Computed values

* ordered In0.25Al0.75P0.25As0.75 (Pm, No. 6), neutral Al on the P site, 32-atom cell: GGA-PBEsol mean outward shift of the defect site's first shell of neighbours 0.155 Å, largest shift of a host atom 0.164 Å
* Ta3CN2 (Amm2, No. 38): GGA-PBEsol lattice constant a 2.908 Å, lattice constant b 9.146 Å, lattice constant c 5.168 Å, density 14.09 g/cm³, mean distance to the nearest neighbour 2.085 Å, shortest distance between two atoms 2.036 Å
* alpha-quartz GeO2, neutral O vacancy, 27-atom cell, Ge-rich: SevenNet-l3i5+D3(BJ) (machine-learned potential) formation energy 0.90 eV
* 4H-ZnS, (10-10) facet, 6.7 Å film: HSEsol theoretical smallest direct gap 3.211 eV [experimental value: bulk ZnS (4H, P63mc): band gap 3.85 eV]
* TiTa3C3 (R3m, No. 160), P dopant on a C site (site 1 of 3), 8.33% P: r²SCAN density of states within about 0.4 eV of the Fermi level 0.379 states/eV per atom
* ordered Cs0.5K0.5Pt2Se3 (R3m, No. 160): PET-MAD-S 1.6 (machine-learned potential) shear modulus (Hill average) 13.63 GPa, Young's modulus (Hill average) 34.51 GPa, highest zone-centre vibration of the computed cell 218.4 cm⁻¹, energy of mixing from CsPt2Se3 and KPt2Se3 in the R-3m structure 6.208 meV/atom, Poisson's ratio (Hill average) 0.267, longitudinal speed of sound in a polycrystal 2.446 km/s
* La2CdSi (Amm2): MACE-MPA-0 (machine-learned potential) (remark: without LO-TO splitting) highest zone-center phonon 196 cm-1
* ordered Zr0.5Ti0.5Si (Pmn21, No. 31), (1 0 0) facet, 5.6 Å film: GGA-PBEsol work function 3.93 eV
* NbSSe (P-3m1, No. 164), 2D form, 3 layers: PBE+D3(BJ) mean distance to the nearest neighbour 2.508 Å, height between the outermost atoms 15.50 Å, mean spacing of the layers 6.127 Å
* YAl3F12 (Im-3m): GGA-PBEsol energy of mixing from YF3 and AlF3 in the Pm-3m structure 56.08 meV/atom
* B1 LiCl, (0 0 1) facet, 12.8 Å film: LDA ionization potential 7.46 eV
* hexagonal GaTe, 2D form, 1 layer: PBE+D3+SOC theoretical smallest direct gap 1.647 eV [experimental value: GaTe (P63/mmc): smallest direct gap 1.45 eV (film, optical transmission)]
* InCu7O4 (C2/m, No. 12), neutral Cu vacancy (site 3 of 4), 24-atom cell, from the pure elements: SevenNet-l3i5 (machine-learned potential) (remark: doubtful: it relaxed to a cell whose proportions differ from the given one's by over 8%) formation energy 0.47 eV
* SnBi (Imm2, No. 44), neutral Sn vacancy, under +2.4% of biaxial strain in the (100) plane, 32-atom cell: r²SCAN density of states within about 0.4 eV of the Fermi level 0.515 states/eV per atom
* ordered WS1.5Se0.5 (P3m1, No. 156), Sb dopant on a Se site (site 1 of 2), 1 in 6: r2SCAN+D3(BJ) lattice constant a 3.199 Å, lattice constant c 25.34 Å, mean distance from the doped site to its 3 nearest neighbours 2.786 Å, change in volume per atom 0.799 %
* Tl2BiSbSe4 (C2/m, No. 12), (0 1 0) facet, 10.5 Å film: HSE06 ionization potential 4.52 eV